Calculated properties

Compound	Space group	System	Functional	Remark	Result	experiment
AgZnNO4	I-4	-	v2-sregTM	doubtful	orientationally averaged effective hole mass (harmonic average) 4.778 m_e	-
F6 Sr1 Zn2	C2/m	+1.2% isotropic strain within the (001) plane	PBEsol	-	static ε<sub>r</sub> 8.3	-
Br1 Cl2 P1	P1	-	LDA	-	conduction-band effective mass 0.31 m_e	-
Al1 As3 B2	P3m1	-	HSE06	-	calculated band-gap energy 0.90 eV	-
RbMgRhH6	F-43m	-	mBEEF	-	E<sub>form</sub> -0.16 eV atom⁻¹	-
As1 La2 Te1	P4/mmm	with the lattice vectors of La<sub>2</sub>AsSe	PBEsol	-	density of states within about 0.2 eV of the Fermi energy 0.376 states/eV per atom; average band velocity magnitude at E<sub>F</sub> 6.908 10⁵ m/s	-
Cd3 Mg1 S1 Te3	Amm2	with the lattice vectors of MgZn<sub>3</sub>STe<sub>3</sub>	PBEsol0	-	calculated smallest direct gap 2.375 eV	-
Fe1 Ir2 Ta1	I-4m2	-	HSE12s	not the ground state	density of states within about 0.2 eV of the Fermi energy 0.354 states/eV per atom; spin polarization near E<sub>F</sub> -32.71 %; maximum site-projected spin moment 3.703 Bohr magnetons	-
FrPtH	Cmcm	-	HSE06	-	mean atomic volume 27.9 Å³/atom	-
WP4	C2/m	-	PET-OMat-S (machine-learned potential)	-	VRH shear modulus G 90.92 GPa; Hill Young's modulus E<sub>H</sub> 222.7 GPa; Poisson's ratio (Hill) 0.225; longitudinal acoustic velocity (polycrystalline average) 6.427 km/s; transverse elastic wave velocity in the polycrystal 3.829 km/s; θ<sub>D</sub> from elastic constants 495.9 K	-
C3 Cr2 Ti2	C2/m	-	r2SCAN	without LO-TO splitting	highest Γ-point phonon frequency 760 cm-1	-
Hf3 In1 Zn2	P4/mmm	under uniaxial strain of -0.5% in the [001] direction	r2SCAN	without LO-TO splitting	highest Γ-point phonon frequency 185 cm-1	-
BiP3O4F4	P1	-	HSE06+D3(BJ)	without LO-TO splitting	highest Γ-point phonon frequency 1080 cm-1	-
MgCd4S2Se3	Imm2	-	r2SCAN	-	static ε<sub>r</sub> 9.0	-
Fe2 Si1	P-3m1	(0001) in-plane biaxial strain of +1%, no out-of-plane cell relaxation	HISS	-	calculated band-gap energy 0.00 eV	-
VW2	C2/m	-	SevenNet-0 (machine-learned potential)	-	mean atomic volume 15.3 Å³/atom	-
MgTiZr2C	P4/mmm	-	LDA	-	density of states within about 0.2 eV of the Fermi energy 0.664 states/eV per atom	-
Ba2 Br1 Lu1 O3	P4/nmm	-	r2SCAN+D3(BJ)	-	lowest q = 0 optical phonon frequency ν<sub>opt</sub> (minus sign if imaginary) 37.00 cm-1; direction-averaged optical dielectric constant 3.843; isotropically averaged refractive index n(λ → ∞) 1.960; double refraction (n<sub>e</sub> − n<sub>o</sub>) 0.034	-
cubic GaN	-	-2.4% isotropic strain within the (001) plane	CHGNet 0.3.0 (machine-learned potential)	-	mean atomic volume 11.5 Å³/atom	unstrained GaN (P63mc): volume = 11.52 Å³/atom (diffraction)
Pb4 S5 Sn1	I4/mmm	-	revTPSS	doubtful: the gap is so narrow that the bands may be crossed or inverted	calculated smallest direct gap 0.052 eV	-
stannite-type Cu<sub>2</sub>CdSiTe<sub>4</sub>	-	(001) in-plane biaxial strain of +1.5%, no out-of-plane cell relaxation	TASK	-	calculated smallest direct gap 1.050 eV	-
Ag1 Ge1 S4 Sc1	I-4	-	r2SCAN	-	E<sub>form</sub> -0.92 eV atom⁻¹	-
Mn1 Sb1 Sn1 Sr1	Cmcm	-	PBEsol	-	mean atomic volume 25.9 Å³/atom	-
Pb1 Se6 Ti1 Zr1	R3	-	r2SCAN	doubtful: it includes the strain energy of another functional's geometry	E<sub>form</sub> -0.94 eV atom⁻¹	-
O6 Pb1 Ru1 Sc2	R3	-	PBEsol	-	mean atomic volume 12.5 Å³/atom	-
Al4 Ca1 Rh1 Si2	P4/mmm	-	PBEsol	-	lowest q = 0 optical phonon frequency ν<sub>opt</sub> (minus sign if imaginary) 101.0 cm-1; basal-plane resistivity due to electron-phonon scattering at 300 K 21.31 μΩ·cm; phonon resistivity ρ<sub>ph</sub> parallel to c at T = 300 K 47.14 μΩ·cm; EPC constant λ 0.262; 300 K electron mean free path 12.09 nm	-
Ca2 Na1 O1 P1	P4/mmm	-	mBEEF	-	E<sub>form</sub> -1.78 eV atom⁻¹	-
B1 Co2 Ge1 Y1	I4mm	-	MACE-MPA-0 (machine-learned potential)	-	lowest q = 0 optical phonon frequency ν<sub>opt</sub> (minus sign if imaginary) 136.1 cm-1	-
MnSi2	P6422	-	HSE06	-	mean atomic volume 11.4 Å³/atom	-
Sr1 Te1	P6<sub>3</sub>/mmc	under 1.5 GPa	LDA	without LO-TO splitting	highest Γ-point phonon frequency 175 cm-1	-
ZrHfGeS6	P3m1	-	HSE06	-	calculated band-gap energy 1.21 eV	-
V2TaSn	Cmcm	-2.25% biaxial strain in the (001) plane	rev-vdW-DF2	-	density of states within about 0.2 eV of the Fermi energy 0.925 states/eV per atom	-